Simulation summary

Within DFT (PBEsol), LaMn4Al8 (I4/mmm) is found to have an a-axis length of 8.839 Å, a c of 5.134 Å, a density of 4.756 g cm⁻³, a mean nearest-neighbour distance of 2.634 Å, a shortest bond length from La to its first coordination sphere of 3.015 Å and a maximum first-shell La–neighbour separation r_max of 3.379 Å. When it is measured, a = 9.02, c = 5.16 Å (ThMn12 type).

In8SSeTe6 (Cmm2) (ε = +3% along [010], all other strain components zero) was studied in DFT-LDA (remark: doubtful: the gap is so narrow that the bands may be crossed or inverted), where its calculated direct band gap equals 0.077 eV.

Within r2SCAN meta-GGA, CsF6HgMnRb (I-4m2) is found to have a magnetic moment of 0.30 μB/atom.

CO2 (carbon dioxide) (P4_2/mnm) was studied in DFT-LDA, where its calculated electronic band gap equals 0.82 eV.

Within rev-vdW-DF2, tetragonal lead(II) oxide is found to have a CBM effective mass of 0.35 m0.

Within SevenNet-0 (machine-learned potential), CoNiPtSi6 (P3m1) (at 4.5 gigapascals) is found to have a mean atomic volume of 13.7 Å³/atom.

Within SevenNet-l3i5 (machine-learned potential), Tl2Pb2CuO6 (I4/mmm) is found to have a ΔEf of -0.72 eV per atom.

BiSbSe3 (R3m) (+1% isotropic strain within the (0001) plane) was studied in rVV10, where its mean atomic volume equals 29.5 Å³/atom.

As2PbSi (R3m) (keeping the PbSiSb2 lattice) was studied in DFT (PBEsol), where its mean nearest-neighbour distance equals 2.628 Å and its avg. 1NN shell distance (As site) equals 2.715 Å.

Within DFT (PBE), FeMnPt6 (Fm-3m) is found to have a mean atomic volume of 15.0 Å³/atom.

AlP3Sc2 (P-6m2) was studied in DFT (PBEsol), where its ΔEf equals -1.01 eV per atom.

Within DFT-LDA, AsSb3 (R-3m) (-1.5% isotropic strain within the (0001) plane) is found to have a mean biaxial stress (tension positive) of -1.577 GPa.

Within GFN1-xTB (tight binding), 24R-silicon carbide (ε = +1.5% along [11-20], all other strain components zero) is found to have a hole conductivity effective mass (directional harmonic mean) of 0.844 m0. Measurements on unstrained SiC (phase not stated) find a hole mass of 1 m_e (mean value).

Within DFT (PBE), Rb3TiF7 (P4/mbm) (+1% biaxial strain in the (001) plane) is found to have a strain component in the direction normal to (001) of -0.805 %.

Within DFT (PBEsol), MnPd (C2/m) is found to have an a-axis length of 4.584 Å, a lattice constant b of 2.903 Å, a c of 4.429 Å, a density of 9.547 g cm⁻³, a mean nearest-neighbour distance of 2.648 Å and a β (conventional cell) of 107.7 degrees.

Within PET-OMat-S (machine-learned potential), InGaSe3 (P63/mmc) is found to have a VRH shear modulus G of 15.40 GPa, an isotropic Young's modulus in the Voigt–Reuss–Hill (VRH) scheme of 42.07 GPa, a C11 of 74.31 GPa, a C12 of 58.45 GPa, a C13 of 32.64 GPa and a C33 of 77.67 GPa.

AlTa (P-6m2) was studied in DFT-LDA, where its ΔEf equals -0.17 eV per atom. When AlTa (phase not stated) is measured, the formation enthalpy is -19.2 kcal/mol (298 K).

F8PTa (Cmmm) was studied in PBE+D3(BJ), where its ΔEf equals -2.53 eV per atom.

S5SeSn3 (P3m1) (at 1.5 gigapascals) was studied in r2SCAN+rVV10, where its hole conductivity effective mass (directional harmonic mean) equals 0.584 m0.

antiperovskite Cr3GaN (Pm-3m) (-3.6% isotropic strain within the (001) plane) was studied in DFT (PBE), where its DOS within ~0.2 eV of EF equals 0.964 states/eV per atom, its ΔE vs. the undeformed cell equals 54.85 meV per atom and its mean biaxial stress (tension positive) equals -23.30 GPa.

W2Mo2GeSi7 (P4mm) (-2.4% biaxial strain in the (001) plane) was studied in r2SCAN meta-GGA, where its a-axis length equals 3.146 Å, its c equals 15.87 Å, its density equals 8.759 g cm⁻³, its mean nearest-neighbour distance equals 2.579 Å, its shortest bond length from Ge to its first coordination sphere equals 2.618 Å and its maximum first-shell Ge–neighbour separation r_max equals 2.701 Å.

Mg2O6TiZr (I4/m) was studied in r2SCAN meta-GGA, where its calculated electronic band gap equals 3.16 eV.

ordered W0.5Mo0.5Se2 (P-3m1) was studied in HSE06@PBE, where its calculated electronic band gap equals 1.31 eV. In experiments on W0.5Mo0.5Se2 (monolayer, P63/mmc), the optical gap is 1.65 eV (monolayer, 12 K, photoluminescence).

C5Ta3WZr (Cm) (-0.75% isotropic strain within the (010) plane) was studied in DFT (PBEsol), where its a-axis length equals 10.39 Å, its lattice constant b equals 3.167 Å, its c equals 7.679 Å, its density equals 13.26 g cm⁻³, its mean nearest-neighbour distance equals 2.192 Å and its shortest bond length from C to its first coordination sphere equals 2.161 Å.

PbSSeZn (P3m1) (at 2 gigapascals) was studied in vdW-DF2, where its mean atomic volume equals 29.6 Å³/atom.

LaSi2 (P4132) was studied in LDA (VWN), where its DOS within ~0.4 eV of EF equals 0.728 states/eV per atom.

Within r2SCAN+D3(BJ), orthorhombic SiSe2 (Ibam) (-0.5% biaxial strain in the (100) plane) is found to have a mean atomic volume of 27.8 Å³/atom. When unstrained SiSe2 (Ibam) is measured, the volume is 28.25 Å³/atom (diffraction).

Within PW91, CdSe (Fm-3m) is found to have an average band velocity magnitude at EF of 4.017 10⁵ m/s, a VRH shear modulus G of 30.04 GPa, an isotropic Young's modulus in the Voigt–Reuss–Hill (VRH) scheme of 77.79 GPa, a C11 of 117.6 GPa, a C12 of 35.85 GPa and a C44 of 24.40 GPa. Measurements on CdSe (P63mc) find a shear modulus of 15.3 GPa and a Young's modulus of 42 GPa.

Within GFN1-xTB (tight binding), ordered Si0.5Ge0.5 (P3m1) (at 1 gigapascals) is found to have a calculated direct band gap of 0.679 eV.

Within DFT (PBE), AlFeLa2O6 (I4/m) (+3% isotropic strain within the (110) plane) (remark: doubtful: the cells may be in different spin or electronic states, so their differences needn't come from the stated change) is found to have a density of 6.296 g cm⁻³, a mean nearest-neighbour distance of 2.053 Å, a shortest bond length from Fe to its first coordination sphere of 2.005 Å, a maximum first-shell Fe–neighbour separation r_max of 2.077 Å and a strain component in the direction normal to (110) of -0.719 %.

A sheet of ReS2Se2V was studied in DFT (PBE) (remark: doubtful), where its ionization energy equals 5.34 eV.

perovskite yttrium chromite was studied in DFT (PBEsol) (remark: not the ground state), where its maximum first-shell O–neighbour separation r_max equals 2.271 Å.